Formula; Space group; lab value; Method; Result
monoclinic OsO4; C2/c; -; vdW-DF2; "lattice constant a 9.493 angstrom; lattice constant b 4.566 angstrom; lattice parameter c 8.704 angstrom; unit-cell angle β 116.44 deg"
B19 TiPd; Pmma; -; BLYP; E_f -0.55 eV atom⁻¹
CdI2-type CoBr2; -; -; RPBE; static dielectric constant ε0 6.8
monoclinic NbF5; C2/m; formation enthalpy = -1813.8 kJ/mol (298 K); r2SCAN meta-GGA; E_f -3.34 eV atom⁻¹
monoclinic Al2Mo3O12; -; -; RPBE; static dielectric constant ε0 7.3
marcasite-type OsSb2; -; formation enthalpy = -22.2 kJ/mol (powder, high-temperature direct synthesis calorimetry); DFT-LDA; E_f -0.02 eV atom⁻¹
rock-salt ZrC; Fm-3m; C44 = 159.3 GPa (rock salt, single crystal); DFT-LDA; "c33 523 GPa; c44 159 GPa; c66 159 GPa"
Sr2Si5N8; Pmn21; -; HSE06 hybrid DFT; E_f -1.27 eV atom⁻¹
monoclinic In6S7; P2_1/m; a = 9.09, b = 3.887 Å (crystal structure determination, on the paper's own axes); BLYP; "lattice constant a 9.502 angstrom; lattice constant b 4.039 angstrom; lattice parameter c 18.293 angstrom; unit-cell angle β 102.70 deg"
skutterudite CeOs4P12; -; bulk modulus = 150 GPa (filled skutterudite, LaFe4P12 type, x-ray diffraction); revPBE+D3; bulk modulus K 200 GPa
tetragonal Cu2ZnGeSe4; I-4; Cu2ZnGeSe4 (I-42m): volume = 21.73 Å³/atom (diffraction); r²SCAN+D3; average volume per atom 21.4 A^3/atom
hexagonal MgB2; -; volume = 9.68 Å³/atom (diffraction); PBE0; average volume per atom 9.5 A^3/atom